Calculations on B2 TmZn with DFT-LDA (remark: without LO-TO splitting) yield a highest zone-center phonon of 146 cm-1.
Measurements on ZnTe (F-43m) find a shear modulus of 23.4 GPa, a Young's modulus of 61.1 GPa, a C11 of 71.3 GPa (cubic), a C12 of 40.8 GPa (zincblende, 298 K) and a C44 of 30.8 GPa (cubic). With GGA-PBE, we obtain for zinc telluride (ZnTe) [F-43m, cubic] a shear modulus (Hill average) of 22.50 GPa, a Young's modulus (Hill average) of 57.72 GPa, an elastic constant C11 of 64.08 GPa, an elastic constant C12 of 34.29 GPa and an elastic constant C44 of 29.67 GPa.
When CuInO2 (3-layer polytype, R-3m) is measured, the highest zone-centre phonon is 678 cm⁻¹ (powder, Raman). Calculations on 2H-CuInO2 [P63/mmc] with GGA-PBEsol (remark: without LO-TO splitting) yield a highest zone-center phonon of 704 cm-1.
Calculations on ordered In0.5Ga0.5N [P-4m2, tetragonal] (biaxially strained by -3% in the (001) plane, cell otherwise fixed) with SevenNet-0 (machine-learned potential) yield a lowest optical phonon at the zone centre (negative if imaginary) of 140.8 cm⁻¹.
With GGA-PBEsol, we obtain for ordered Sn0.5Ge0.5O2 [Cmmm, orthorhombic] (biaxially strained by +2% in the (001) plane, cell otherwise fixed) a theoretical smallest direct gap of 0.560 eV.
Calculations on Hf3NbO8 [P-4m2, tetragonal] (-1% isotropic strain within the (001) plane) with GGA-PBE yield a volume of 11.1 Å³/atom.
Calculations on Mg6Zn2BN [P4/mmm] with r²SCAN yield a bulk modulus of 62 GPa.
Calculations on InAu2PbSn2 [R3m, rhombohedral] with DFT-LDA yield a density of states within about 0.2 eV of the Fermi level of 0.351 states/eV per atom.